Calculated properties

When titanium(IV) oxide (TiO2) [#137] is calculated with PET-OMAD-S (machine-learned potential), the volume is 9.6 Å³ per atom. In experiments on TiO2 (P42/mnm), the volume is 10.38 Å³/atom (diffraction).
When Ni2AsBi [#187] is calculated with GGA-PBE, the average DOS within approximately ±0.2 eV of the Fermi level is 0.617 states/eV per atom and the average electron speed at the Fermi level is 5.492 10⁵ m/s.
We ran r²SCAN+D3(BJ) on Ga3AlAs2Sb2 [#25] (remark: doubtful: it includes the strain energy of another functional's geometry) and found that its E_form is -0.32 eV/atom.
We ran DFT-LDA on W2PtNi [#47] and found that its computed Eg is 0.00 eV.
When gallium(III) antimonide (GaSb) is calculated with TASK, the computed minimum direct band gap is 0.882 eV. In experiments on it, the band gap is 0.8 eV (80 K, optical absorption edge).
When Mn2PdZn [P4/mmm] is calculated with r²SCAN, the average DOS within approximately ±0.4 eV of the Fermi level is 0.475 states/eV per atom and the largest on-site spin moment is 4.150 μB.
We ran SCAN on Ge2Si [#12] (+1% (001) biaxial strain, out-of-plane dimension fixed) and found that its energy relative to the unstrained structure is 2.593 meV atom⁻¹ and its avg. in-plane stress (+ = tension) is 1.943 GPa.
When TiGe2O6 [C2] (+0.75% biaxial strain in the (001) plane) is calculated with GGA-PBEsol, the computed Eg is 4.15 eV.
We ran GGA-PBE on KLi6BiO6 [#166] (+1% [1-100] uniaxial strain) (remark: doubtful) and found that its harmonic average of the effective mass of holes over crystal directions is 1.742 m_0.
When Co3Ni4Sn4 [#156] is calculated with DFT-LDA, the E_form is -0.10 eV/atom.
When WLi [#51] is calculated with DFT-LDA, the E_form is 0.65 eV/atom.
We ran GLLB-SC on Ge2N2O [#36] (+1.6% biaxial strain parallel to (001)) and found that its computed minimum direct band gap is 4.539 eV.